compound & symmetry & system & lab value & functional & remark & result \\
\hline
potassium tetrachloroplumbate(II) & C2/m, No. 12 & under biaxial strain of +1.6% in the (001) plane, other dimensions fixed & - & DFT-HSE06 & - & computed smallest direct gap 4.404 eV; energy relative to the unstrained cell 1.269 meV/atom; mean in-plane stress, positive in tension 0.545 GPa \\
FeNb$_{8}$ & Fmmm, No. 69 & - & - & MEAM (force field) & - & shear modulus (Hill average) 36.41 GPa; Young's modulus (Hill average) 102.1 GPa; Poisson's ratio (Hill average) 0.402; longitudinal speed of sound in a polycrystal 5.080 km/s; transverse speed of sound in a polycrystal 2.060 km/s; elastic Debye temperature 269.1 K \\
Nb$_{2}$CSb MAX phase & - & - & - & PET-OMat-S (machine-learned potential) & - & volume 16.1 Å³ per atom \\
Ga$_{4}$NiCo$_{2}$Y & R-3m, No. 166 & - & - & SevenNet-l3i5 (machine-learned potential) & - & elastic constant C44 38.15 GPa; Poisson's ratio (Hill average) 0.355; longitudinal speed of sound in a polycrystal 4.527 km/s; transverse speed of sound in a polycrystal 2.145 km/s; elastic Debye temperature 290.9 K \\
Ti6IrBi & Pm-3 & at 6 GPa & - & PET-OMat-S (machine-learned potential) & - & volume 16.4 Å³ per atom \\
Ge$_{2}$Sn$_{3}$ZnO$_{6}$ & P4mm, No. 99 & at p = 0.5 GPa & - & DFT-r2SCAN & - & electron effective mass 0.38 electron masses \\
SnClF3 & Cmcm & at 4 GPa & - & r²SCAN+D3(BJ) & - & volume 16.0 Å³ per atom \\
L10 IrTi & - & - & volume = 15.21 Å³/atom (diffraction) & PET-OMat-S (machine-learned potential) & - & volume 15.1 Å³ per atom \\
CaTaNO2 & Imma & - & - & SevenNet-0 (machine-learned potential) & - & shear modulus (Hill average) 95.98 GPa; Young's modulus (Hill average) 243.5 GPa; Poisson's ratio (Hill average) 0.268; longitudinal speed of sound in a polycrystal 6.688 km/s; transverse speed of sound in a polycrystal 3.763 km/s; elastic Debye temperature 529.0 K \\
Nb6FePd & Pm-3 & - & - & BEEF-vdW & - & bulk modulus 188 GPa \\
ordered Cd$_{0.125}$Zn$_{0.875}$O & P3m1, No. 156 & biaxial ε$_{∥}$ = +2%, (11-20) plane & - & MACE-MPA-0 (machine-learned potential) & - & energy relative to the unstrained cell 5.573 meV/atom; mean in-plane stress, positive in tension 3.503 GPa \\
VTaSiC3 & P3m1 & -0.5% uniaxial strain along [1-100] & - & DFT-r2SCAN & - & lattice constant c 8.165 Å; density 6.856 g/cm³; mean distance to the nearest neighbour 1.943 Å; shortest distance from Si to its first shell of neighbours 1.916 Å; longest distance from Si to its first shell of neighbours 1.926 Å; mean transverse strain 0.128 % \\
SnMgSe$_{2}$ & C2/m, No. 12 & - & - & DFT-r2SCAN & - & mean distance from the Sn site to its 6 nearest neighbours 2.973 Å \\
WMoRuCo5 & P1 & - & - & PET-OMat-S (machine-learned potential) & - & formation energy -0.06 eV per atom \\
Sn$_{2}$Au$_{3}$Co$_{3}$ & Pm, No. 6 & - & - & HSE12s & - & magnetic moment 0.00 μB per atom \\
NiCo$_{3}$Ir & Imm2, No. 44 & biaxial ε$_{∥}$ = +2%, (010) plane & - & DFT-PBEsol & - & lattice constant a 2.604 Å; lattice constant b 3.425 Å; lattice constant c 12.72 Å; density 12.52 g/cm³; mean distance to the nearest neighbour 2.453 Å; shortest distance from Ni to its first shell of neighbours 2.409 Å \\
Ga$_{5}$CoU & P4/mmm, No. 123 & - & - & DFT-PBEsol & - & largest spin moment on one atom 1.532 μB \\
Zr4HfAlN6 & C2/m & +1% biaxial strain in the (001) plane, other dimensions held & - & DFT-r2SCAN & - & mean distance to the nearest neighbour 2.056 Å; shortest distance from Zr to its first shell of neighbours 2.054 Å; longest distance from Zr to its first shell of neighbours 2.547 Å \\
In$_{3}$Cs & I-4m2, No. 119 & - & - & DFT-HSE06 & - & computed band gap 0.22 eV \\
ScYSb & I4/mmm, No. 139 & - & - & PET-OMat-S (machine-learned potential) & without LO-TO splitting & highest zone-center phonon 223 cm⁻¹ \\
Ba3Pd2Zn2 & Immm & - & - & DFT-PBEsol & - & computed band gap 0.00 eV \\
Al$_{3}$Ru$_{2}$ & I4/mmm, No. 139 & biaxial ε$_{∥}$ = -0.5%, (001) plane & - & DFT (LDA) & - & density of states within about 0.2 eV of the Fermi level 0.274 states/eV per atom \\
Sn$_{2}$InAu$_{4}$Sb & Pmm2, No. 25 & - & - & SCAN+rVV10 & doubtful: it includes the strain energy of another functional's geometry & formation energy -0.17 eV per atom \\
AgPtIr$_{2}$Mo$_{4}$ & Pmm2, No. 25 & biaxial ε$_{∥}$ = +2.25%, (001) plane & - & DFT-PBEsol & - & volume 15.3 Å³ per atom \\